mBJ gives ordered Cd0.25Hg0.75Se [No. 215] (-1.5% (001) biaxial strain) a theoretical band gap E_g of 0.4 eV. AM05 predicts that Zn2HfSnO6 [No. 146] ([0001]–[11-20] shear strain: +1.5%) has a theoretical band gap E_g of 2.5 eV. PBEsol gives Sc2GaAlO6 [P-6m2] (-2.25% uniaxial strain along [1-100], other dimensions held) a conduction-band effective mass of 0.56 m_e. PBEsol predicts that MoNi2Sn [No. 225] (+1.5% (001) biaxial strain) has a density of 9.963 g/cm³, a mean nearest-neighbor separation of 2.621 angstrom, a smallest first-neighbour distance of nickel of 2.621 angstrom, a first-shell Ni bond distance (max.) of 2.621 angstrom and an out-of-plane strain ε_⊥ for the (001) orientation of -3.075 %. PBEsol predicts that a freestanding sheet of PdNb2S6 has a N(E) within ~0.2 eV of E_F of 0.157 states/eV per atom. r2SCAN+rVV10 gives Al4B4N7P [No. 25] a hole eff. mass (directional harmonic avg.) of 1.088 m_e. r²SCAN predicts that vacancy-ordered double perovskite rubidium hexachlorostannate [No. 225] (+1.5% uniaxial strain parallel to [110]) (remark: doubtful) has a hole eff. mass (directional harmonic avg.) of 1.581 m_e. PET-MAD-S 1.6 (machine-learned potential) gives ordered W0.75Mo0.25O3 [No. 25] (+2.25% (001) biaxial strain) a volume per atom of 14 Å³ per atom. In the lab, unstrained CsSnCl2Br (alloy, Pm-3m) shows a band gap of 2.42 eV (diffuse reflectance). SCAN predicts that CsSnCl2Br [No. 123] (+3% (001) biaxial strain) has a theoretical band gap E_g of 1.1 eV. In experiments on TiO2 (P42/mnm), the volume is 10.41 Å³/atom (diffraction). PBE gives titanium dioxide [No. 62] a volume per atom of 17 Å³ per atom. SevenNet-0 (machine-learned potential) predicts that Pb2HfSnO6 [No. 107] has a minimum optical phonon frequency ω_min at the Γ point (imaginary modes negative) of -68.97 cm^-1. PET-MAD-S 1.6 (machine-learned potential) gives ordered PbZr0.5Ti0.5O3 [No. 160] (-2% uniaxial strain parallel to [0001]) a volume per atom of 13 Å³ per atom. TPSS predicts that BaMoS4 [No. 88] (uniaxially strained by -3% along [001], zero transverse strain) has a conduction-band effective mass of 1.24 m_e. PET-OMat-S (machine-learned potential) gives a sheet of WS2 (+1.2% biaxial strain in its plane) an energy relative to the unstrained structure of 4.312 meV/atom and a mean in-plane 2D stress (positive = tensile) of 1.927 N/m. MACE-MPA-0 (machine-learned potential) predicts that NiCuSn2 [No. 156] has a B_0 of 86 GPa. r²SCAN gives ordered AlP0.25As0.75 [No. 25] (+0.75% (001) biaxial strain) a volume per atom of 22 Å³ per atom.